## Sc2HfS5 in C2/m, temperature: 300
r2SCAN+rVV10 results
phonon thermal conductivity κph in the direction where it is highest, from the Boltzmann equation with r2SCAN at 300 K: 9.62 W/m-K
Tr(κL)/3 of the isotopically pure material at 300 K (BTE, r2SCAN functional): 6.34 W/m-K
r2SCAN BTE 4ph share of heat-carrying phonon scattering at T = 300 K: 6.0 %
κ-weighted median phonon MFP (r2SCAN, BTE, 300 K): 56.1 nm
lattice thermal conductivity along the a axis at 300 K from the Boltzmann transport equation with r2SCAN: 3.42 W/m-K
b-axis lattice thermal conductivity at 300 K from the Boltzmann transport equation with r2SCAN: 9.62 W/m-K

## tungstenite (tungsten disulfide) in #194, temperature: 300
r2SCAN+rVV10 results
phonon thermal conductivity κph in the direction where it is highest, from the Boltzmann equation with r2SCAN at 300 K: 197.85 W/m-K
Tr(κL)/3 of the isotopically pure material at 300 K (BTE, r2SCAN functional): 176.02 W/m-K
r2SCAN BTE 4ph share of heat-carrying phonon scattering at T = 300 K: 5.0 %
κ-weighted median phonon MFP (r2SCAN, BTE, 300 K): 354.4 nm
lattice thermal conductivity along the a axis at 300 K from the Boltzmann transport equation with r2SCAN: 197.85 W/m-K
b-axis lattice thermal conductivity at 300 K from the Boltzmann transport equation with r2SCAN: 197.85 W/m-K
experimental value: thermal conductivity = 124 W/(m K) (in the basal plane, 295 K)

## ZnIn₂SnP₄ in #121, temperature: 300
r2SCAN+rVV10 results
phonon thermal conductivity κph in the direction where it is highest, from the Boltzmann equation with r2SCAN at 300 K: 39.70 W/m-K
Tr(κL)/3 of the isotopically pure material at 300 K (BTE, r2SCAN functional): 42.00 W/m-K
r2SCAN BTE 4ph share of heat-carrying phonon scattering at T = 300 K: 21.5 %
κ-weighted median phonon MFP (r2SCAN, BTE, 300 K): 474.3 nm
lattice thermal conductivity along the a axis at 300 K from the Boltzmann transport equation with r2SCAN: 39.36 W/m-K
b-axis lattice thermal conductivity at 300 K from the Boltzmann transport equation with r2SCAN: 39.36 W/m-K

## ThNiSn in P63mc
r2SCAN results
phonon thermal conductivity κph in the direction where it is highest, from the Boltzmann equation with r2SCAN at 300 K: 2.41 W/m-K

## CsTe2O6 in R-3m, temperature: 300
r2SCAN results
phonon thermal conductivity κph in the direction where it is highest, from the Boltzmann equation with r2SCAN at 300 K: 2.58 W/m-K
Tr(κL)/3 of the isotopically pure material at 300 K (BTE, r2SCAN functional): 2.57 W/m-K
r2SCAN BTE 4ph share of heat-carrying phonon scattering at T = 300 K: 17.1 %
κ-weighted median phonon MFP (r2SCAN, BTE, 300 K): 11.1 nm
lattice thermal conductivity along the a axis at 300 K from the Boltzmann transport equation with r2SCAN: 2.58 W/m-K
b-axis lattice thermal conductivity at 300 K from the Boltzmann transport equation with r2SCAN: 2.58 W/m-K

## Ta₂O₅ (tantalum pentoxide) in #59, temperature: 300
r2SCAN results
phonon thermal conductivity κph in the direction where it is highest, from the Boltzmann equation with r2SCAN at 300 K: 17.25 W/m-K
Tr(κL)/3 of the isotopically pure material at 300 K (BTE, r2SCAN functional): 10.50 W/m-K
r2SCAN BTE 4ph share of heat-carrying phonon scattering at T = 300 K: 10.6 %
κ-weighted median phonon MFP (r2SCAN, BTE, 300 K): 14.9 nm
lattice thermal conductivity along the a axis at 300 K from the Boltzmann transport equation with r2SCAN: 4.82 W/m-K
b-axis lattice thermal conductivity at 300 K from the Boltzmann transport equation with r2SCAN: 9.38 W/m-K
experimental value: Ta2O5 (phase not stated): thermal conductivity = 0.2 W/(m K) (thin film coating, photothermal displacement)

## Be₂GeO₄ in #148, temperature: 300
r2SCAN results
phonon thermal conductivity κph in the direction where it is highest, from the Boltzmann equation with r2SCAN at 300 K: 41.08 W/m-K
Tr(κL)/3 of the isotopically pure material at 300 K (BTE, r2SCAN functional): 33.11 W/m-K
r2SCAN BTE 4ph share of heat-carrying phonon scattering at T = 300 K: 2.5 %
κ-weighted median phonon MFP (r2SCAN, BTE, 300 K): 235.9 nm
lattice thermal conductivity along the a axis at 300 K from the Boltzmann transport equation with r2SCAN: 26.68 W/m-K
b-axis lattice thermal conductivity at 300 K from the Boltzmann transport equation with r2SCAN: 26.68 W/m-K

## GaAlTeO₆ in #65
r2SCAN results
phonon thermal conductivity κph in the direction where it is highest, from the Boltzmann equation with r2SCAN at 300 K: 26.98 W/m-K